VMn2B3 [C2/c] by r2SCAN => largest local moment 2.32 Bohr magnetons, saturation magnetic polarisation Js 0.97 T, Fermi-level spin polarization magnitude 39 %, energy of the lowest non-ferromagnetic order relative to the ferromagnetic state 11.6 meV per magnetic atom
ZnMn2B2O6 [P21212] by r2SCAN+U => largest local moment 4.24 Bohr magnetons, saturation magnetic polarisation Js 0.00 T, energy of the lowest non-ferromagnetic order relative to the ferromagnetic state -13.5 meV per magnetic atom
CeCo2Ni3 [Cmmm] by r2SCAN => largest local moment 1.73 Bohr magnetons, saturation magnetic polarisation Js 0.45 T, Fermi-level spin polarization magnitude 67 %
PbCe2CaN [P4/mmm] by r2SCAN => largest local moment 0.98 Bohr magnetons, saturation magnetic polarisation Js 0.23 T, Fermi-level spin polarization magnitude 41 %
FeMgF6 [Cmmm] by r2SCAN+U => largest local moment 3.28 Bohr magnetons, saturation magnetic polarisation Js 0.00 T, energy of the lowest non-ferromagnetic order relative to the ferromagnetic state -12.1 meV per magnetic atom
Al2FeO4 [I41/amd] by r2SCAN => largest local moment 3.25 Bohr magnetons, saturation magnetic polarisation Js 0.00 T, energy of the lowest non-ferromagnetic order relative to the ferromagnetic state -24 meV per magnetic atom
EuF2 [Fm-3m] by r2SCAN+rVV10 (remark: the magnetic order is undecided) => largest local moment 6.77 Bohr magnetons, saturation magnetic polarisation Js 1.69 T, Fermi-level spin polarization magnitude 100 %, energy of the lowest non-ferromagnetic order relative to the ferromagnetic state 1 meV per magnetic atom
VP2O7 [P21] by r2SCAN+U (remark: the magnetic order is undecided) => largest local moment 0.82 Bohr magnetons, saturation magnetic polarisation Js 0.09 T, energy of the lowest non-ferromagnetic order relative to the ferromagnetic state 0.0 meV per magnetic atom
NbVF7 [Cmcm] by r2SCAN+U => largest local moment 2.14 Bohr magnetons, saturation magnetic polarisation Js 0.00 T, energy of the lowest non-ferromagnetic order relative to the ferromagnetic state -11 meV per magnetic atom
B2 TiCo [Pm-3m] by r2SCAN => largest local moment 1.41 Bohr magnetons, saturation magnetic polarisation Js 0.39 T, Fermi-level spin polarization magnitude 66 %, energy of the lowest non-ferromagnetic order relative to the ferromagnetic state 88 meV per magnetic atom
WNi2MgN4 [I4/mmm] by r2SCAN => largest local moment 1.21 Bohr magnetons, saturation magnetic polarisation Js 0.00 T, Fermi-level spin polarization magnitude 0.0 %, energy of the lowest non-ferromagnetic order relative to the ferromagnetic state -224 meV per magnetic atom
VNiSn [F-43m] by r2SCAN => largest local moment 1.80 Bohr magnetons, saturation magnetic polarisation Js 0.00 T, Fermi-level spin polarization magnitude 0.0 %, energy of the lowest non-ferromagnetic order relative to the ferromagnetic state -92.4 meV per magnetic atom
PtFeGe2 [C2/m] by r2SCAN => largest local moment 2.18 Bohr magnetons, saturation magnetic polarisation Js 0.00 T, Fermi-level spin polarization magnitude 0.0 %, energy of the lowest non-ferromagnetic order relative to the ferromagnetic state -61.4 meV per magnetic atom
FeO [P-62m] by r2SCAN+U => largest local moment 3.40 Bohr magnetons, saturation magnetic polarisation Js 0.00 T, energy of the lowest non-ferromagnetic order relative to the ferromagnetic state -64 meV per magnetic atom [lab value: FeO (Fm-3m): ordered moment = 4.03 μB (for Fe, for the composition Fe₀.₉₉O, at 8 K, by neutron diffraction, on a powder)]
TcCu2O3 [C2/m] by r2SCAN => largest local moment 1.68 Bohr magnetons, saturation magnetic polarisation Js 0.00 T, energy of the lowest non-ferromagnetic order relative to the ferromagnetic state -8 meV per magnetic atom
Fe3HfB2 [P6/mmm] by PBE => largest local moment 0.98 Bohr magnetons, saturation magnetic polarisation Js 0.50 T, Fermi-level spin polarization magnitude 53 %, energy of the lowest non-ferromagnetic order relative to the ferromagnetic state 11 meV per magnetic atom
CrF2 [Pbca] by r2SCAN+U+rVV10 => largest local moment 3.12 Bohr magnetons, saturation magnetic polarisation Js 1.29 T, energy of the lowest non-ferromagnetic order relative to the ferromagnetic state 6 meV per magnetic atom [lab value: CrF2 (distorted rutile, P21/c): ordered moment = 4 μB (for Cr)]
CrCsS2 [P-1] by r2SCAN => largest local moment 2.44 Bohr magnetons, saturation magnetic polarisation Js 0.00 T, energy of the lowest non-ferromagnetic order relative to the ferromagnetic state -90 meV per magnetic atom
MgFeO4H2 [P1] by r2SCAN+rVV10 => largest local moment 2.91 Bohr magnetons, saturation magnetic polarisation Js 0.00 T, energy of the lowest non-ferromagnetic order relative to the ferromagnetic state -86.1 meV per magnetic atom
U2As3 [Pnma] by PBE => largest local moment 1.71 Bohr magnetons, saturation magnetic polarisation Js 0.00 T, Fermi-level spin polarization magnitude 0.0 %, energy of the lowest non-ferromagnetic order relative to the ferromagnetic state -4 meV per magnetic atom
Mn3Na2Cl8 [R-3m] by HSE06 => largest local moment 4.51 Bohr magnetons, saturation magnetic polarisation Js 0.18 T, energy of the lowest non-ferromagnetic order relative to the ferromagnetic state -1 meV per magnetic atom
VO2(M1) by r2SCAN+U => largest local moment 0.82 Bohr magnetons, saturation magnetic polarisation Js 0.39 T, energy of the lowest non-ferromagnetic order relative to the ferromagnetic state 17 meV per magnetic atom
TiBrClF [P42mc] by r2SCAN+rVV10 (remark: the magnetic order is undecided) => largest local moment 0.67 Bohr magnetons, saturation magnetic polarisation Js 0.13 T, energy of the lowest non-ferromagnetic order relative to the ferromagnetic state 0.1 meV per magnetic atom
OsMn [Pm-3m] by r2SCAN => largest local moment 3.26 Bohr magnetons, saturation magnetic polarisation Js 1.31 T, Fermi-level spin polarization magnitude 81 %, energy of the lowest non-ferromagnetic order relative to the ferromagnetic state 74 meV per magnetic atom
CoNiTl2Cl6 [P2/m] by r2SCAN+U+rVV10 => largest local moment 2.65 Bohr magnetons, saturation magnetic polarisation Js 0.00 T, energy of the lowest non-ferromagnetic order relative to the ferromagnetic state -8 meV per magnetic atom
NiK3F6 [C2/m] by r2SCAN+U => largest local moment 2.22 Bohr magnetons, saturation magnetic polarisation Js 0.22 T
LaCm3O6 [C2/m] by r2SCAN => largest local moment 6.33 Bohr magnetons, saturation magnetic polarisation Js 0.00 T, energy of the lowest non-ferromagnetic order relative to the ferromagnetic state -22 meV per magnetic atom
Li13Co6RuO20 [P1] by r2SCAN+U (remark: the magnetic order is undecided) => largest local moment 1.40 Bohr magnetons
CoRbO2 [C2] by r2SCAN+U => largest local moment 2.72 Bohr magnetons, saturation magnetic polarisation Js 0.00 T, energy of the lowest non-ferromagnetic order relative to the ferromagnetic state -269 meV per magnetic atom
Ni4SiSe [I4/mmm] by r2SCAN+rVV10 (remark: the magnetic order is undecided) => largest local moment 0.15 Bohr magnetons, saturation magnetic polarisation Js 0.03 T, Fermi-level spin polarization magnitude 2 %, energy of the lowest non-ferromagnetic order relative to the ferromagnetic state 1.2 meV per magnetic atom
CuS2Cl6 [P-1] by r2SCAN+rVV10 => largest local moment 0.45 Bohr magnetons, saturation magnetic polarisation Js 0.00 T, energy of the lowest non-ferromagnetic order relative to the ferromagnetic state -10 meV per magnetic atom
NiCrGe [Pnma] by r2SCAN => largest local moment 3.22 Bohr magnetons, saturation magnetic polarisation Js 0.00 T, Fermi-level spin polarization magnitude 0.0 %, energy of the lowest non-ferromagnetic order relative to the ferromagnetic state -23 meV per magnetic atom